Computed values

## Mo2N (P-31m, trigonal)
GGA-PBEsol results
formation enthalpy: -0.4 eV per atom
experimental value: Mo2N (I41/amd): formation enthalpy -81.89 kJ/mol, or -0.2829 eV/atom (powder, 298 K, combustion calorimetry)

## Au2Ag3 (R-3m, rhombohedral)
EAM (force field) results
second-order elastic constant C44: 27.28 GPa
Poisson's ratio (Hill): 0.376
polycrystalline P-wave velocity: 3.427 km/s
polycrystalline transverse sound velocity: 1.528 km/s
Debye temperature (elastic): 200.3 K

## trigonal Se
rev-vdW-DF2 results
V/N: 25 Å³/atom
experimental value: volume 27.26 Å³/atom (diffraction)

## TaMo2Ga (P4/mmm, tetragonal)
r²SCAN results
product of resistivity and electron mean free path in the ab plane: 18.27 10⁻¹⁶ Ω m²
c-axis resistivity–mean free path product: 7.003 10⁻¹⁶ Ω m²

## 2H-WS2 (P6_3/mmc, hexagonal)
GFN1-xTB (tight binding) results
remark: doubtful: it relaxed to a cell whose proportions differ from the given one's by over 8%
V/N: 17 Å³/atom
experimental value: volume 17.68 Å³/atom (diffraction)

## Ta2W3Ru4 (P-3m1)
AM05 results
remark: doubtful
density of states within about 0.2 eV of the Fermi energy: 1.123 states/eV per atom

## BaNbNiAs2 (I-4m2, tetragonal)
MACE-MPA-0 (machine-learned potential) results
V/N: 22 Å³/atom

## ordered Mg0.25Cd0.5Zn0.25S0.25Te0.75 (Amm2, orthorhombic)
r²SCAN results
calculated smallest direct gap: 0.790 eV

## WS (I4_1md, tetragonal), in the NbS lattice
HSE results
lowest zone-center optical phonon frequency (negative if imaginary): -48.64 cm^-1

## ordered Sn0.25Si0.75O2 (P-4, tetragonal)
AM05 results
V/N: 17 Å³/atom

## C6N4 (P2_1/c, monoclinic), 1.5 GPa
HSE06+D3(BJ) results
calculated band gap: 3.0 eV

## PdTaNbS4Se2 (Cm, monoclinic)
HSE06+D3(BJ) results
density of states within about 0.4 eV of the Fermi energy: 0.118 states/eV per atom
E_mix (ref. PdTa2S4Se2 and PdNb2S4Se2, both C2/m): 0.247 meV per atom

## Ni5Si (Cmmm, orthorhombic)
r²SCAN results
cell parameter a: 3.508 Å
b: 10.26 Å
length of lattice vector c: 3.485 Å
theoretical density: 8.517 g cm⁻³
average nearest-neighbor distance ⟨dNN⟩: 2.422 Å

## ZrNb3C3 (R3m)
HSE results
V/N: 13 Å³/atom

## ordered In0.5Al0.5As0.25P0.75 (P3m1, trigonal)
vdW-DF3-opt1 results
calculated smallest direct gap: 0.990 eV

## Sr2PtPd3 (R-3m, rhombohedral), biaxial ε∥ = +1.6%, (10-10) plane
r²SCAN results
calculated band gap: 0.0 eV

## Sc2IrSn (P4/mmm, tetragonal)
HSE results
density of states within about 0.2 eV of the Fermi energy: 0.386 states/eV per atom

## MgRhCuIn (Pmmm, orthorhombic)
MACE-MPA-0 (machine-learned potential) results
V/N: 16 Å³/atom

## BaSnN2 (P4/nmm, tetragonal)
HISS results
calculated band gap: 1.5 eV

## TaHfWMo (P4mm), on the lattice of TaNbWMo
r²SCAN results
product of resistivity and electron mean free path in the ab plane: 5.104 10⁻¹⁶ Ω m²
c-axis resistivity–mean free path product: 5.350 10⁻¹⁶ Ω m²

## KNaZn2P2 (P4mm)
PET-OMat-S (machine-learned potential) results
formation enthalpy: -0.4 eV per atom

## scheelite-type BaMoO4 (I41/a)
DD-r2SCANH results
calculated band gap: 7.0 eV
experimental value: optical gap 4.43 eV (at an unstated temperature, by optical absorption, on a single crystal)

## Au3VS3Se (R3m, rhombohedral)
GGA-PBEsol results
lowest zone-center optical phonon frequency (negative if imaginary): 32.68 cm^-1

## Zr4Sc2C3 (C2/m)
r²SCAN results
cell parameter a: 5.774 Å
b: 10.01 Å
length of lattice vector c: 5.742 Å
theoretical density: 5.211 g cm⁻³
average nearest-neighbor distance ⟨dNN⟩: 2.290 Å
lattice angle β of the conventional cell: 109.5 °